Calculated properties

Q: What does PET-OMAD-S (machine-learned potential) give for Ga4AlAs5 [Imm2, orthorhombic] (remark: without LO-TO splitting)?
A: The top optical phonon is 350 cm-1.

Task: estimate the PBEsol result for Ga3AsSb2 [P3m1].
Answer: volume 26.6 Å³/atom

Q: What does HSE06@PBE give for a two-dimensional (2D) nanosheet of InSbSTe2 [R3m, rhombohedral] (2-layer) (remark: doubtful)?
A: The electron affinity is 4.76 eV.

Q: What does PBE give for a neutral cadmium-on-tin antisite in Na2CdSn [P6_3/mmc, hexagonal] (32-atom supercell, referenced to the pure elements) (remark: doubtful: it includes the strain energy of another functional's geometry)?
A: The defect formation energy is 0.51 eV.

Task: estimate the r2SCAN result for a neutral phosphorus-on-nitrogen antisite in In3NPAs [P3m1, trigonal] (supercell of 24 atoms).
Answer: mean outward shift of the defect site's first shell of neighbours 0.242 Å and largest shift of a host atom 0.276 Å

Q: What does r2SCAN give for a neutral silicon vacancy in HfSiC2 [R3m, rhombohedral] (28-atom supercell, referenced to the pure elements) (remark: doubtful: it includes the strain energy of another functional's geometry)?
A: The defect formation energy is 6.52 eV.

Task: estimate the PBE+D3(BJ) result for In4TeSe2S [P3m1].
Answer: energy of formation -0.44 eV/atom

Q: What does PBEsol give for the (100) surface of Mg3H2Cl4 [I4/mmm, tetragonal] (slab thickness = 10.9 Å)?
A: The distance between the film's outermost nuclei is 10.73 Å and the shortest distance between two atoms is 1.765 Å.

Q: What does rev-vdW-DF2 give for a two-dimensional (2D) nanosheet of SnPtS2Se2 [P2/m, monoclinic] (1-layer-thick film)?
A: The mean distance to the nearest neighbour is 2.487 Å, the height between the outermost atoms is 3.147 Å, the lattice constant a is 3.689 Å and the lattice constant b is 6.369 Å.

Task: estimate the PBEsol result for WMoB2 [I-4m2, tetragonal].
Answer: lattice constant a 3.113 Å, lattice constant c 16.89 Å, density 12.23 g/cm³, mean distance to the nearest neighbour 2.091 Å and shortest distance between two atoms 1.874 Å

Q: What does PBE0 give for LiSbTiSnO6 [R3, rhombohedral]?
A: The theoretical band gap is 3.53 eV.

Q: What does PBEsol give for neutral interstitial boron in ZrTi4N5 [R-3m, rhombohedral] (supercell of 40 atoms)?
A: The density of states within about 0.4 eV of the Fermi level is 0.382 states/eV per atom.

Task: estimate the LDA result for the (001) surface of B1 zirconium mononitride (slab thickness = 13.8 Å).
Answer: work function 2.71 eV
In the lab, ZrN (Fm-3m) shows a work function of 3.9 eV.

Q: What does r2SCAN give for Ca3NSb [Pm-3m, cubic]?
A: The volume is 22.9 Å³/atom.
In the lab, it shows a volume of 22.87 Å³/atom (diffraction).

Q: What does revPBE give for ScRu [R-3m, rhombohedral]?
A: The theoretical band gap is 0.00 eV.

Q: What does PBEsol give for a neutral Ba interstitial in Ba3Si4 [P42/mnm] (28-atom cell, Ba-rich) (remark: doubtful)?
A: The defect formation energy is 1.59 eV.

Task: estimate the PBE result for the (100) surface of TaNbC2 [C2/m, monoclinic] (slab thickness = 11.1 Å).
Answer: surface energy 3.15 J/m2

Q: What does LDA give for rock-salt niobium(IV) carbide [Fm-3m, cubic]?
A: The lattice constant a is 4.430 Å, the density is 8.018 g/cm³, the mean distance to the nearest neighbour is 2.215 Å and the shortest distance between two atoms is 2.215 Å.
When it is measured, a = 4.47 Å (fcc, 298 K) and the density is 7.6 g/cm³ (rock-salt).

Q: What does PBEsol give for the (110) surface of Pd [Fm-3m] (12.3 Å film)?
A: The surface energy is 1.99 J/m2.
Experiment gives Pd (fcc, Fm-3m) a mean surface energy of 2.1 J/m².

Task: estimate the HSE06@PBE result for a sheet of Ga2TeSe [P63mc] (3 layers) (remark: doubtful).
Answer: ionization energy 5.79 eV

Task: estimate the PBEsol result for the (010) surface of HfTi3N2 [Amm2] (10.4 Å film).
Answer: work function 3.65 eV

Q: What does r2SCAN give for Cs2BrCl [Fm-3m, cubic]?
A: The energy of formation is -2.17 eV/atom.

Task: estimate the PBEsol result for titania(B) [C2/m, monoclinic].
Answer: energy of formation -3.16 eV/atom
Experiment gives TiO2 (rutile, P42/mnm) a formation enthalpy of -944.75 kJ/mol (298.15 K, oxygen combustion calorimetry).

Q: What does PBEsol give for a neutral tellurium-on-lithium antisite in Li3BaGaTe4 [P-43m, cubic] (supercell of 36 atoms)?
A: The mean outward shift of the defect site's first shell of neighbours is 0.235 Å and the largest shift of a host atom is 0.454 Å.